- In5GaS8 in I-4, No. 82: DFT (LDA) volume 22.1 Å³/atom
- CuAg2C3N3Se3 in Cm, No. 8: DFT-PBEsol volume 22.5 Å³/atom
- Zr6PtSb2 in P-62m, No. 189, +1.2% isotropic strain within the (11-20) plane: r²SCAN+SOC volume 22.3 Å³/atom
- Ti4RhPd in P4/mmm, No. 123, -3% isotropic strain within the (001) plane: DFT-r2SCAN volume 15.4 Å³/atom
- Ag2PdPt5 in Amm2, No. 38: DFT-HSE06 volume 15.7 Å³/atom
- Pb4CdTe5 in I4/m: DFT-HSE06 volume 33.3 Å³/atom
- LiIrBi2O6 in R3, No. 146, -3.6% isotropic strain within the (11-20) plane: PET-OMat-S (machine-learned potential) volume 12.6 Å³/atom
- Fe4Ag5 in I4/mmm, No. 139: EAM (force field) volume 15.1 Å³/atom
- ZrWS2Te2 in P3m1, No. 156: rVV10 volume 24.5 Å³/atom
- WMo3Se8 in P-6m2, No. 187: vdW-DF-cx volume 20.1 Å³/atom
- 3R-NbS2 in R3m, -0.5% biaxial strain in the (0001) plane: optB88-vdW volume 19.7 Å³/atom
- MgHgTe2 in P-4m2, No. 115: WC volume 33.9 Å³/atom
- double perovskite Ba2LuSbO6: DFT-PBEsol volume 14.5 Å³/atom
- TbRu2B2 in I4/mmm, No. 139: DFT-PBEsol volume 13.9 Å³/atom
- RhCu2Al3 in P-3m1, No. 164: r²SCAN+SOC volume 13.0 Å³/atom
- Co4Ni2Al3In3 in I4/mmm, No. 139: DFT-r2SCAN volume 13.4 Å³/atom
- ilmenite-type lithium tantalate in R-3, No. 148: PET-OMat-S (machine-learned potential) volume 11.5 Å³/atom [measured: LiTaO3 (R3c): volume = 10.56 Å³/atom (diffraction)]
- chalcopyrite CdGeP2 in I-42d: r²SCAN-L volume 22.7 Å³/atom [measured: volume = 22.15 Å³/atom (diffraction)]
- MnP-type NiSi in Pnma, -1% uniaxial strain along [001]: DFT-r2SCAN volume 11.9 Å³/atom [measured: unstrained NiSi (Pnma): volume = 12.10 Å³/atom (diffraction)]
- BaPtGaSn2 in Fmm2, No. 42: DFT-PBEsol volume 24.6 Å³/atom
- ZrAgGa2 in P4/mmm, No. 123, +3% isotropic strain within the (001) plane: SOGGA volume 17.4 Å³/atom
- YBaCuFeO5 in P4mm, No. 99: DFT-PBEsol (remark: not the ground state) volume 12.4 Å³/atom
- Sc3Ni2Cd in P4/mmm, No. 123: DFT-PBEsol volume 17.2 Å³/atom
- CsNa2BiBr6 in R3, +2.4% biaxial strain in the (0001) plane: WC volume 36.2 Å³/atom